bcc wolfram (biaxially strained by +1.5% in the (110) plane) was studied in PW91, where its N(E) within ~0.2 eV of E_F equals 0.469 states/eV per atom, its mean Fermi speed equals 7.840 10⁵ m/s, its E(ε) − E(0) equals 10.47 meV per atom and its half-trace of the in-plane stress tensor (compression negative) equals 7.017 GPa.
Ta3Mo (space group P4/mmm) (-0.75% biaxial strain in the (001) plane) was studied in PBE, where its N(E) within ~0.2 eV of E_F equals 1.078 states/eV per atom.
Within RPBE, YPdAlO4 (space group I4mm, No. 107) (remark: doubtful) is found to have a N(E) within ~0.2 eV of E_F of 0.128 states/eV per atom.
Ti2Nb3CN4 (space group Immm) (+2.4% biaxial strain in the (010) plane, other dimensions held) was studied in optB88-vdW, where its N(E) within ~0.2 eV of E_F equals 0.440 states/eV per atom.
LiNbSO (space group Pmm2, No. 25) (-0.8% [100] uniaxial strain) was studied in r2SCAN, where its N(E) within ~0.2 eV of E_F equals 0.289 states/eV per atom and its mean Fermi speed equals 2.953 10⁵ m/s.
Within optB88-vdW, MoReS2Se2 (space group R3m, No. 160) is found to have a N(E) within ~0.2 eV of E_F of 0.642 states/eV per atom.
In experiments on MnS (Fm-3m), the ordered moment is 4.54 μB (for Mn, at 4.2 K, by neutron diffraction). manganese monosulfide (space group Fm-3m, No. 225) was studied in LDA (remark: not the ground state), where its N(E) within ~0.2 eV of E_F equals 0.716 states/eV per atom, its mean Fermi speed equals 5.501 10⁵ m/s, its spin polarization P close to the Fermi level equals -26.86 % and its maximum site-projected spin moment equals 3.544 μB.
Pb3Sb (space group Pm) was studied in LDA (remark: doubtful), where its N(E) within ~0.2 eV of E_F equals 0.484 states/eV per atom.
Within PBE, Co4SiGe (space group P-6m2) is found to have a N(E) within ~0.2 eV of E_F of 1.022 states/eV per atom.
Ga3AlN3P (space group P3m1, No. 156) (under +4.5% shear between [0001] and [1-100]) was studied in LDA, where its N(E) within ~0.2 eV of E_F equals 0.056 states/eV per atom, its E(ε) − E(0) equals 5.320 meV per atom and its shear stress τ equals 2.894 GPa.
Within r2SCAN, B2 LuAu (space group Pm-3m, No. 221) (biaxially strained by +2% in the (001) plane) (remark: doubtful: the k-mesh, or the interpolation on it, may be too coarse) is found to have a N(E) within ~0.2 eV of E_F of 0.470 states/eV per atom.
Within r2SCAN, cubic perovskite barium plumbate (remark: doubtful) is found to have a N(E) within ~0.2 eV of E_F of 0.085 states/eV per atom.
Within PBE, Sc4GeAlC2 (space group P-6m2) (-3% uniaxial strain along [0001]) is found to have a N(E) within ~0.2 eV of E_F of 0.444 states/eV per atom, an E(ε) − E(0) of 10.00 meV per atom and an axial stress under uniaxial loading (tensile positive) of -5.905 GPa.
Within PBE, CaIn (space group Pm-3m, No. 221) (uniaxially strained by +2% along [111], zero transverse strain) is found to have a N(E) within ~0.2 eV of E_F of 0.507 states/eV per atom, a mean Fermi speed of 8.707 10⁵ m/s, an E(ε) − E(0) of 2.487 meV per atom and an axial stress under uniaxial loading (tensile positive) of 1.420 GPa.
An isolated sheet of TaMo3Te8 was studied in r2SCAN+rVV10, where its N(E) within ~0.2 eV of E_F equals 0.470 states/eV per atom.
CuTlO2 (space group P4/mmm, No. 123) (pressure: 12 GPa, input structure: P4/mmm) was studied in PBE+D4+U (remark: doubtful), where its N(E) within ~0.2 eV of E_F equals 0.301 states/eV per atom.